DFT results

- BeCu2SiTe4 (space group I-42m): r²SCAN+rVV10 mean atomic volume 24.8 Å³/atom
- HfPdCuGe2 (space group I-4m2): PET-OMat-S (machine-learned potential) minimum optical phonon frequency ω_min at the Γ point (imaginary modes negative) 78.46 1/cm
- Fe2As2O7 (space group C2/m): HSE12s (remark: doubtful: it relaxed to a cell whose proportions differ from the given one's by over 8%) maximum spin magnetic moment on a single atom 3.668 μ_B
- Ti2SiGe (space group Cmmm): HSE12 calculated band gap 0.00 eV
- MoSi (space group P4/nmm), on the lattice of MoAl: PBEsol density of states N(E) averaged over approximately EF ± 0.2 eV 0.319 states/eV per atom, average electron speed at the Fermi level 3.952 10⁵ m/s
- orthorhombic Au1 Br1 S2 (space group C2221): BEEF-vdW (remark: without LO-TO splitting) ω_max(Γ) 617 1/cm
- Cd3Pt4Hg (space group I4/mmm): r2SCAN crystallographic density Dx 15.95 g/cm^3, average nearest-neighbor distance ⟨dNN⟩ 2.853 Å, unit cell dimension a 4.209 Å, c 15.49 Å, avg. NN distance at the Hg site (12 neighbors) 2.906 Å
- trigonal Ag1 Y3 Zn2 (space group P-3m1): PET-OMAD-S (machine-learned potential) minimum optical phonon frequency ω_min at the Γ point (imaginary modes negative) 64.11 1/cm
- monoclinic Cd1 Mg4 O6 Zn1 (space group C2/m): PBEsol unit cell dimension a 15.88 Å, unit cell dimension b 3.042 Å, c 5.288 Å, crystallographic density Dx 5.109 g/cm^3, average nearest-neighbor distance ⟨dNN⟩ 2.114 Å, β angle of the conventional unit cell 109.3 °
- WCrMo (space group Fmm2): r2SCAN mean atomic volume 14.4 Å³/atom
- Co5Pd (space group P-3m1), at 15 GPa: WC magnetic moment per atom 1.41 μB per atom
- β-Lu2Si2O7: HSE06 mean atomic volume 12.6 Å³/atom [lab value: volume 12.51 Å³/atom (293 K, diffraction)]